First-principles data

marcasite FeS2 in Pnnm, -1% biaxial strain in the (001) plane
functional: DFT-PBE
strain energy per atom: 3.021 meV atom⁻¹
mean in-plane stress σ_∥ (positive = tensile): -3.480 GPa

cubic AlCo₂W in Fm3̄m, no. 225, alternating spin-up and spin-down (001) planes
functional: DFT-PBE
magnetic moment per atom: 0.00 Bohr magnetons per atom

CuAu-ordered Ga₀.₅Al₀.₅N in P4̄m2, no. 115
functional: HSE03
calculated E_g^dir: 4.109 eV

orthorhombic AgAl in Pmmn, no. 59, +2.4% (010) biaxial strain
functional: EAM (force field)
remark: doubtful: it relaxed to a cell whose proportions differ from the given one's by over 8%
cell volume per atom: 17.0 Å³ per atom
experiment: unstrained AgAl (R-3m): volume 17.18 Å³/atom (diffraction)

orthorhombic CuNiSn₈ in C222, no. 21
functional: DFT-PBEsol
cell volume per atom: 22.7 Å³ per atom

tetragonal CaO₆PbSn₂ in P4/mmm, no. 123
functional: HSE06@PBE
calculated E_g^dir: 4.395 eV

PdPtGeSi in Pm, +2% biaxial strain in the (001) plane, other dimensions held
functional: DFT-PBEsol
calculated E_g: 0.00 eV

Ge2BiSbTe5 in P1, P1 order with 67% unlike pairs
functional: rVV10
remark: doubtful: it includes the strain energy of another functional's geometry
ΔE_f: -0.09 eV atom⁻¹

orthorhombic Ge₃PbTe₄ in Cmmm, no. 65
functional: MACE-MPA-0 (machine-learned potential)
ΔE_f: -0.15 eV atom⁻¹

Mg2Cu3O5 in Imm2
functional: r2SCAN+rVV10
electronic density of states near the Fermi level (within about 0.2 eV): 0.755 states/eV per atom

tetragonal ordered Mg₀.₂₅Zn₀.₇₅Te in I4̄2m, no. 121, +1.6% strain applied along the [110] axis
functional: HSE06@PBE
calculated E_g: 2.25 eV
experiment: unstrained Mg0.25Zn0.75Te (alloy, F-43m): band gap 2.4 eV (UV-vis-NIR transmittance)

hexagonal PbS₂Sb in P6₃/mmc, no. 194
functional: DFT (r2SCAN)
ΔE_f: -0.11 eV atom⁻¹

rhombohedral NiSn₃Te₄ in R3m, no. 160, lattice fixed to that of Pt₃NiTe₄
functional: rev-vdW-DF2
electronic density of states near the Fermi level (within about 0.2 eV): 0.443 states/eV per atom

bixbyite In₂O₃
functional: DFT-PBE
ΔE_f: -1.52 eV atom⁻¹
experiment: formation enthalpy -934.5 kJ/mol

orthorhombic InS, relaxed from the Pnnm structure
functional: DFT (LDA)
ΔE_f: -0.69 eV atom⁻¹
experiment: formation enthalpy -33 kcal/mol (298 K)

MgZn3S4 in P3m1, +1.5% biaxial strain in the (0001) plane
functional: DFT-PBE
cell volume per atom: 21.7 Å³ per atom